Computed values

formula & space group & system & functional & remark & result & lab value \\
\hline
ZrW4TaN6 & P-6m2 & - & DFT-r2SCAN & - & energy of formation -0.6 eV per atom & - \\
SnO2 & P-3m1 & - & MACE-MPA-0 (machine-learned potential) & doubtful: it includes the strain energy of another functional's geometry & energy of formation -1.6 eV per atom & SnO2 (P42/mnm): formation enthalpy -582.96 kJ/mol \\
full-Heusler Co2MnSi & - & under biaxial strain of +2.4% in the (001) plane & DFT-HSE06 & - & calculated band gap 0.0 eV & unstrained Co2MnSi (full-Heusler, Fm-3m): band gap 0 eV (metallic, no gap) \\
Pd2PtFeMn2 & P4mm & - & PBEsol+DMFT & not the ground state & largest lasting moment of a d shell in the paramagnet 4.022 μB; largest instantaneous moment of a d shell 4.105 μB & - \\
Hg2Pb3S3Se2 & Imm2 & - & DFT-PBEsol & - & density of states within about 0.2 eV of the Fermi level 0.157 states/eV per atom & - \\
KB2BiO6 & R-3 & - & DFT (LDA) & doubtful: it includes the strain energy of another functional's geometry & energy of formation -2.1 eV per atom & - \\
TiMg6Se8 & Fm-3m & - & r2SCAN+rVV10 & - & energy of formation -1.4 eV per atom & - \\
SnAlV4 & I422 & - & r2SCAN+SOC & - & density of states within about 0.2 eV of the Fermi level 0.872 states/eV per atom & - \\
Ag2BeGeTe3S & P1 & constrained to the BeAg2SnTe3S lattice & r2SCANh & - & calculated smallest direct gap 1.326 eV; median energy of the optical transitions 4.379 eV & - \\
C24H16 & P21 & - & rVV10 & without LO-TO splitting & top optical phonon 3118 cm⁻¹ & - \\
Te & Pm-3m & - & MACE-MPA-0 (machine-learned potential) & - & volume 33 Å³ per atom & Te (P3121): volume 33.94 Å³/atom (diffraction) \\
Ge3SSe3Te2 & P3m1 & - & rev-vdW-DF2 & - & volume 24 Å³ per atom & - \\
TiReFe4 & F-43m & - & DFT-PBEsol & - & net moment 0.7 μB per atom & - \\
Al4SnNi7 & P-3m1 & - & HSEsol & - & density of states within about 0.4 eV of the Fermi level 0.323 states/eV per atom & - \\
Ge3Hg3Se5Te & C2/m & - & DFT-r2SCAN & - & volume 24 Å³ per atom & - \\
Au3Cd & I4/mmm & -1% uniaxial strain along [110] & DFT (LDA) & - & volume 17 Å³ per atom & unstrained Au3Cd (P4/mmm): volume 17.46 Å³/atom (diffraction) \\
Ca2MgSbBi & Cmc2_1 & - & DFT-PBEsol & - & volume 29 Å³ per atom & - \\
Be3HgS4 & P-43m & on the lattice of Be3HgSe4 & HLE17 & - & hole mass (harmonic mean over directions) 0.568 m_e & - \\
Co4Ta & I4/m & - & MACE-MPA-0 (machine-learned potential) & doubtful: it relaxed to a cell whose proportions differ from the given one's by over 8% & elastic constant C44 127.1 GPa; Poisson's ratio (Hill average) 0.312; longitudinal speed of sound in a polycrystal 5.396 km/s; transverse speed of sound in a polycrystal 2.822 km/s; elastic Debye temperature 410.0 K & - \\
TaCoNi & Cmcm & - & vdW-DF & doubtful: it includes the strain energy of another functional's geometry & energy of formation -0.2 eV per atom & - \\
Cr3Ta2C2N3 & P3m1 & - & MACE-MPA-0 (machine-learned potential) & without LO-TO splitting & top optical phonon 473 cm⁻¹ & - \\
LaCdIn2Al4 & P4/mmm & +3% uniaxial strain along [110] & DFT-r2SCAN & - & mean transverse strain -1.073 % & - \\
Ti4SrBa5O14 & Amm2 & uniaxial [001] strain of -0.5% & CHGNet 0.3.0 (machine-learned potential) & - & volume 14 Å³ per atom & - \\
RhRuZr6 & I4/mmm & under biaxial strain of -3.6% in the (001) plane & DFT-HSE06 & - & density of states within about 0.2 eV of the Fermi level 0.699 states/eV per atom; energy relative to the unstrained cell 35.39 meV/atom; mean in-plane stress, positive in tension -7.845 GPa & - \\
GaPbIO6 & P312 & - & r2SCAN+rVV10 & - & mean electron mass 0.51 electron masses & - \\
Pd2WTiSi2 & P2_1/m & - & PET-OMat-S (machine-learned potential) & - & volume 15 Å³ per atom & - \\
2H-AlCuO2 & P6_3/mmc & (10-10)-plane biaxial strain: +1.5%, cell clamped out of plane & DFT (LDA) & - & calculated band gap 1.8 eV & - \\
HfLaSbO6 & P312 & under biaxial strain of -1% in the (11-20) plane & DFT-r2SCAN & - & lattice constant a 5.355 Å; lattice constant c 5.096 Å; density 6.956 g/cm³; mean distance to the nearest neighbour 2.050 Å; shortest distance from Sb to its first shell of neighbours 1.987 Å; longest distance from Sb to its first shell of neighbours 1.995 Å & - \\
Ga2Ni4YLa & P-6m2 & under biaxial strain of +1.2% in the (0001) plane & TPSS & - & density of states within about 0.2 eV of the Fermi level 0.653 states/eV per atom & - \\
Al8Ni2Nb & Immm & under biaxial strain of +4.5% in the (100) plane & DFT-PBEsol & - & energy relative to the unstrained cell 31.86 meV/atom; mean in-plane stress, positive in tension 7.354 GPa & - \\
Lu4Ac2O8IBr & I4/mmm & - & r2SCAN+rVV10 & - & calculated band gap 2.0 eV & - \\
HgAg2SiS3Te & Cm & - & DFT-HSE06 & - & calculated band gap 1.1 eV & - \\